DFT results

| Crystal | Symmetry | System | Functional | Remark | Result | lab value |
|---|---|---|---|---|---|---|
| Mg2MnBr6 | P-31m | - | LAK | - | net magnetic moment 0.56 μB per atom | - |
| Y3PdNiCuAl3 | P3 | neutral nickel interstitial, 27-site supercell | r2SCAN | - | largest shift of a host atom 0.418 Å | - |
| Cs2TaBrCl3I2 | Fmm2 | - | r2SCAN | doubtful: a missing or small moment may come from starting with too little spin, or none | density of states within about 0.4 eV of the Fermi level 0.738 states/eV per atom | - |
| TiIrO4 | - | (110) film, about 9 Å thick ({100} on the underlying tetragonal axes) | r2SCAN | - | density of states within about 0.2 eV of the Fermi level 0.468 states/eV per atom | - |
| ZnMoO4 | P2/c | iridium substituting for zinc, sublattice concentration 1/4 | HSE06 | - | calculated gap between filled and empty levels 0.000 eV | - |
| NbGe | - | film with its surfaces parallel to the (001) planes, around 10 angstroms thick, outermost niobium swapped out for tantalum | r2SCAN | - | density of states within about 0.2 eV of the Fermi level 0.403 states/eV per atom | - |
| ZrTaMo2S8 | P-6m2 | neutral vacant molybdenum site, 36-atom cell, μ_i = μ_i(pure element) | rMS-RPBEl | doubtful: it includes the strain energy of another functional's geometry | formation energy 5.68 eV | - |
| CaNiGe | P4/nmm | indium substituting for germanium, sublattice concentration 1/8 | LDA | - | density of states within about 0.4 eV of the Fermi level 0.697 states/eV per atom | - |
| Sc6CrTe2 | P-62m | I substituting for Te, 1 in 6 | PBEsol | - | substitution energy 1.09 eV | - |
| Ti2TaW3N6 | Pmm2 | - | HSE06 | - | density of states within about 0.4 eV of the Fermi level 0.156 states/eV per atom | - |
| PdAu | R-3m | silver substituting for gold, sublattice concentration 1/16 | r2SCAN | doubtful | substitution energy -0.10 eV | - |
| Ti5Rh | P4/mmm | vanadium substituting for titanium (next to 1 Rh and 12 Ti), sublattice concentration 1/20 | PET-OMat-S (machine-learned potential) | - | substitution energy 0.15 eV | - |
| chalcopyrite MgGeP2 | - | vanadium substituting for magnesium, sublattice concentration 1/8 | PBEsol | - | calculated gap between filled and empty levels 0.000 eV | - |
| CaAg4Al8Si | P4mm | neutral silicon antisite on the silver site (site 4 of 4), 28-atom cell, μ_i = μ_i(pure element) | HSE06 | doubtful: it includes the strain energy of another functional's geometry | formation energy 0.23 eV | - |
| Cu3AgSn2S4Se2 | P1 | - | r2SCAN | - | mean distance from Cu to its 4 nearest neighbours 2.339 Å | - |
| HgP2 | P4_32_12 | (001) surface plane, 14.7 Å slab | HSE06 | - | electron affinity 3.16 eV | - |
| ordered In0.5Ga0.5N | Pm | scandium substituting for indium (site 2 of 3), sublattice concentration 1/6 | GW (G0W0 from r2SCAN) | - | calculated widest gap near the Fermi level 1.383 eV; calculated gap between filled and empty levels 1.383 eV | In0.5Ga0.5N (alloy, wurtzite, P63mc): band gap 1.75 eV (film, 295 K, optical absorption) |
| NaTl2CrCl6 | P-3m1 | - | PBEsol | - | volume 27.7 Å³ per atom | - |
| BaN3Cl | P2_1/m | - | LDA | doubtful: it includes the strain energy of another functional's geometry | formation energy -1.20 eV per atom | - |
| HfS3 | P2_1/m | ruthenium substituting for sulfur (site 2 of 3), x_Ru = 4.17% | HSE06 | - | calculated widest gap near the Fermi level 1.494 eV; calculated gap between filled and empty levels 1.494 eV; net spin moment of the cell 2 μB; largest spin moment on one atom 1.333 μB | undoped HfS3 (P21/m): band gap 1.95 eV |
| ordered KO3I0.5Br0.5 | R3m | - | PBEsol | - | bulk modulus 22 GPa | - |
| ordered Ba0.25Sr0.75S | P4/mmm | - | RS-DDH | - | calculated widest gap near the Fermi level 3.889 eV; calculated gap between filled and empty levels 3.889 eV | - |
| Ca4ZnAl | P4/mmm | - | LDA | doubtful: it includes the strain energy of another functional's geometry | formation energy -0.16 eV per atom | - |
| Sc4PSeS2 | Imma | - | r2SCAN | - | formation energy -1.96 eV per atom | - |